DFT results

Q: What does hybrid DFT (HSE06) give for a sheet of InSbTe3 (on the lattice of BiSbTe3) (remark: doubtful)?
A: The ionization potential (IP) is 5.29 eV.

Q: What does DFT-PBE give for Sn2CGe (Pmm2)?
A: The density is 5.930 g/cm^3, the mean NN distance is 2.260 Å, the a-axis lattice constant is 3.255 Å, the cell parameter along the b axis is 4.351 Å, the c lattice constant is 6.367 Å and the average distance from the Sn site to the atoms in its nearest-neighbour shell is 2.742 Å.

Q: What does r²SCAN0 give for ZrO2 (Pca21) (+1.6% uniaxial strain along [001])?
A: The calculated E_gap is 6.55 eV.
In the lab, ZrO2 (phase not stated) shows a band gap of 5.8 eV (gate oxide).

Q: What does DFT-PBE give for cubic KCdF3 (Pm-3m)?
A: The Voigt–Reuss–Hill shear modulus is 20.82 GPa, the aggregate Young's modulus Y (VRH) is 55.52 GPa, the C11 is 105.1 GPa, the C12 is 30.54 GPa, the C44 is 13.80 GPa and the Poisson's ratio (Voigt–Reuss–Hill average) is 0.333.

Task: estimate the DFT-PBE result for Mn4Ni3Pd (Im-3m) (+3% biaxial strain in the (111) plane).
Answer: N(E) within ~0.4 eV of EF 0.771 states/eV per atom and largest local magnetic moment (spin contribution) 3.363 μB

Q: What does r²SCAN+rVV10 give for half-Heusler TaFeSb (F-43m)?
A: The C44 is 84.00 GPa, the Poisson's ratio (Voigt–Reuss–Hill average) is 0.281, the vL (polycrystal) is 5.320 km/s, the shear sound speed (polycrystalline) is 2.938 km/s and the Debye temperature from elastic constants is 377.8 K.

Q: What does DFT-PBE give for TiPtNi (Imm2)?
A: The formation energy from the elements is -0.68 eV per atom.

Q: What does DFT-PBEsol give for ThFe2 (Fd-3m) (no spin)?
A: The average volume per atom is 15.2 Å^3/atom.
Experimentally, ThFe2 (I4/mmm) has a volume of 26.69 Å³/atom (diffraction).